Simulation summary

| Crystal | Symmetry | Case | Method | Remark | Result | experiment |
|---|---|---|---|---|---|---|
| MnGeSe3 | Cmcm, No. 63 | - | PBEsol | - | enthalpy of formation -0.15 eV per atom | - |
| lutetium chromium carbide (Lu2Cr2C3) | C2/m, No. 12 | - | r2SCAN | - | minimum distance from Lu to its nearest neighbors 2.369 Å; d_max from Lu to its first coordination shell 2.540 Å | - |
| SrInAlF6 | P312 | on the lattice of CaInAlF6 | MS2 | - | theoretical energy band gap 3.92 eV | - |
| vanadium iron carbide (VFe2C) | Pna2_1, No. 33 | uniaxially strained by -2.25% along [100], zero transverse strain | PBEsol | - | DOS near EF (about ±0.4 eV) 0.965 states/eV per atom; spin polarisation near the Fermi level -12.06 %; maximum spin magnetic moment on a single atom 0.631 μ_B; E(ε) − E(0) 7.475 meV/atom; stress along the uniaxial loading direction (positive for tension) -11.83 GPa | - |
| tungsten gallium carbide (W3GaC2) | P6_3/mmc, No. 194 | - | r2SCAN | - | volumetric mass density 14.41 g/cm3; mean nearest-neighbour distance 2.232 Å; lattice parameter along the a axis 3.065 Å; c-axis lattice parameter 18.28 Å; mean first-shell distance at the W site 2.150 Å | - |
| CH7N7O4 | Pc, No. 7 | 4.5 GPa | DD-r²SCANH | - | theoretical energy band gap 4.90 eV | - |
| Sc5AgS8 | F-43m | -0.5% biaxial strain in the (111) plane | PBEsol | - | E(ε) − E(0) 0.416 meV/atom; average in-plane stress (tensile positive) -0.557 GPa | - |
| strontium calcium chromium oxide (SrCaCr2O8) | I-4m2, No. 119 | - | CAM-B3LYP+SOC | - | incompressibility 70 GPa | - |
| neptunium manganese germanide (NpMn2Ge2) | I4/mmm, No. 139 | - | HSE12s | not the ground state; doubtful | mean atomic volume 20.2 Å³/atom | - |
| lead gallium tantalum oxide (Pb4GaTaO8) | Cmmm, No. 65 | - | HSE06 | - | theoretical direct gap Eg,dir 2.694 eV; direction-averaged hole mass mh (harmonic mean) 0.506 m_e | - |
| W2MoReSe8 | Imm2 | - | vdW-DF3-opt1 | - | DOS near EF (about ±0.4 eV) 0.232 states/eV per atom | - |
| tin lead silicide (Sn2Pb3Si3) | Amm2, No. 38 | - | SevenNet-l3i5 (machine-learned potential) | - | modulus of rigidity (Hill average) 13.04 GPa; Hill Young's modulus EH 35.67 GPa; Hill-averaged Poisson ratio 0.367; longitudinal wave velocity of the polycrystalline aggregate 3.213 km/s; speed of sound (shear waves, polycrystal) 1.471 km/s; θD from the mean sound velocity 154.7 K | - |
| rock-salt yttrium nitride | - | uniaxially strained by +1.5% along [001], zero transverse strain | DD-RSH-CAM | - | theoretical energy band gap 1.12 eV | unstrained YN (Fm-3m): band gap = 1.5 eV |
| Ta-Co-Al compound Ta2Co3Al3 | P4mm, No. 99 | - | MACE-MPA-0 (machine-learned potential) | - | incompressibility 162 GPa | - |
| Co-Ni compound CoNi2 | C2/m, No. 12 | - | PBEsol | - | net spin moment 0.96 μ_B/atom | - |
| SrAl2O4 | P21 | -1% biaxial strain in the (010) plane | HSE06 | - | theoretical energy band gap 6.01 eV | unstrained SrAl2O4 (P21): band gap = 6.5 eV |